Lattice constant a, by material and method

skutterudite EuOs4Sb12. Measurements give 9.319 Å (X-ray diffraction) and 9.325 Å (single crystal, 296 K, single-crystal X-ray diffraction). Calculations give 9.372 Å with r2SCAN, 9.336 Å with r²SCAN+rVV10, 9.311 Å with PBEsol, 9.315 Å with HSE06 and 9.251 Å with LDA.

DyNi10Si2 (P4/nmm). Experiment gives 8.183 Å (diffraction). Calculations give 8.158 Å with PBE.

CsCl-type YIn. In the lab it is 3.806 Å (CsCl type, 298 K) and 3.81 Å (diffraction). Calculations give 3.699 Å with PBEsol and 3.754 Å with r2SCAN.

purple plague (AuAl2) (Fm-3m). Measurements give 6 Å (fluorite, 298 K), 5.998 Å (fluorite), 5.995 Å (C1) and 6.012 Å (fluorite). Calculations give 6.007 Å with r2SCAN, 5.954 Å with LDA, 6.001 Å with PBEsol and 6.057 Å with PBE.

AcBr3 (P63/m). Measurements give 8.07 Å (Y(OH)3 type). Calculations give 8.187 Å with r2SCAN.

Li2GeF6 (P321). Experiment gives 8.41 Å (diffraction). Calculations give 8.37 Å with r2SCAN.

HfRuGe (P-62m). Experiment gives 6.715 Å. Calculations give 6.712 Å with r2SCAN.

C5H5NO (P41212). Experiment gives 5.661 Å (295 K, diffraction), 5.498 Å (295 K, diffraction), 5.568 Å (295 K, diffraction) and 5.589 Å (295 K, diffraction). Calculations give 5.688 Å with HSE06+D3.